SiO2 (silica), (001)-cut slab, thickness ≈ 8 Å, Hf substituted for the outermost Si by DFT-PBE → electron affinity (EA) 1.54 eV
Ir2Ni3PdSi3 (space group #38) by DFT (LDA) → mean density of states in a window of roughly ±0.4 eV centred on EF 0.474 states/eV per atom
ordered Ga0.25Al0.75N (space group #215) by HSE06@PBE → theoretical widest DOS gap near the Fermi level EF 4.705 eV, theoretical energy gap between occupied and unoccupied states 4.705 eV; vs experiment: Ga0.25Al0.75N (alloy, wurtzite, P63mc): band gap 5.25 eV (film, 300 K, deep-UV photoluminescence)
3C-SiC (space group F-43m), (110) surface, 4.6 Å film, hydrogen-capped by HSE06@PBE → theoretical direct gap Eg,dir 3.867 eV; vs experiment: bulk SiC (3C, F-43m): smallest direct gap 6.0 eV (298 K)
NbP3TaW (space group #156), vanadium incorporated on the Ta sublattice, 1-in-4 replacement by DFT-PBE → substitution energy E_sub 0.33 eV
BiSb3Se16Ta4, free-standing 2D crystal by DFT-PBEsol → enthalpy of mixing from the two-dimensional end members SbTaSe4 and BiTaSe4 of the same structure type 0.522 meV per atom
AgCu2Ni (100) surface (space group #119), film thickness 7.4 Å by DFT-PBEsol → E_surf 1.67 J/m²
Li2CdZnP2 (space group R3m), (11-20) surface, 4.2 Å film by MACE-MPA-0 (machine-learned potential) → E_surf 0.55 J/m²
As2SrZn2 (space group #164), Si incorporated on the As sublattice (Si_As), 1-in-12 replacement by DFT (LDA) → theoretical energy gap between occupied and unoccupied states 0.000 eV
AlP (aluminum phosphide) (space group #44), neutral Cu interstitial (Cu_i), 32-atom simulation cell, +0.8% equibiaxial strain parallel to (110) by DFT-PBE → theoretical widest DOS gap near the Fermi level EF 1.472 eV, theoretical energy gap between occupied and unoccupied states 0.000 eV; vs experiment: undoped AlP (phase not stated): band gap 2.5 eV (at 0 or 4 K)
N3Ta2W (space group #189) by DFT-PBEsol → mean density of states in a window of roughly ±0.2 eV centred on EF 0.492 states/eV per atom, Voigt–Reuss–Hill shear modulus 142.7 GPa, VRH Young's modulus 376.0 GPa, elastic stiffness constant C11 494.0 GPa, elastic stiffness constant C12 285.9 GPa, elastic stiffness constant C13 220.7 GPa
ordered Sn0.75Si0.25O2 (space group #12) by DFT-PBEsol → average distance from Sn to its 6 nearest neighbors 2.061 Å
GeSi5N8 (space group I-4), neutral Si vacancy (site 2 of 2), 28-atom cell, from the pure elements by PET-OMat-S (machine-learned potential) → defect formation enthalpy ΔHf 9.72 eV
HfZrN2 (space group I41/amd), neutral Zr vacancy, 32-atom cell, from the pure elements by DFT-PBE (remark: doubtful: it includes the strain energy of another functional's geometry) → defect formation enthalpy ΔHf 2.30 eV
GeSiTi (001) surface (space group #15), film thickness 10.8 Å by DFT-PBEsol → mean nearest-neighbour distance 2.546 Å, extent of the slab's atomic coordinates along the surface normal 8.996 Å, shortest nearest-neighbor distance 2.469 Å
InPbTe2, (110) film, about 13 Å thick ({100} on the underlying cubic axes), with Sn for the outermost Pb by DFT-PBEsol → mean nearest-neighbour distance 3.026 Å, thickness excluding van der Waals radii 9.764 Å, dNN between a substituted site and the rest of the film 2.958 Å
rock-salt lutetium nitride (110) surface, film thickness 10.1 Å by RPBE → electron affinity (EA) 2.02 eV
TiN (space group I4/mmm), under -1% of biaxial strain in the (001) plane by WC → mean density of states in a window of roughly ±0.4 eV centred on EF 0.380 states/eV per atom
MoNbS4 (space group #187), neutral Nb vacancy (V_Nb), supercell size: 24 atoms, reference: pure elements by PET-MAD-S 1.6 (machine-learned potential) (remark: doubtful: it includes the strain energy of another functional's geometry) → defect formation enthalpy ΔHf 5.84 eV
CoCuAl2 (space group P4/mmm) by MACE-MPA-0 (machine-learned potential) → B0 157 GPa
NiAl3 (space group Cmmm), neutral Ni vacancy, 48-atom cell by DFT-PBEsol → average nearest-neighbor outward relaxation at the defect site 0.043 Å, largest host-atom relaxation distance 0.104 Å
Mg4SeTe3 (space group Cm), (010) surface, 6.8 Å film by DFT-PBE → electron affinity (EA) 3.22 eV
AlMg2NbO6 (space group #146), neutral O vacancy (V_O) (site 2 of 2), 40-site supercell by HSE06@PBE → theoretical widest DOS gap near the Fermi level EF 3.623 eV, theoretical energy gap between occupied and unoccupied states 2.014 eV
CaGe2 (space group P-3m1) by PET-OMAD-S (machine-learned potential) → volume per atom 22.5 Å³/atom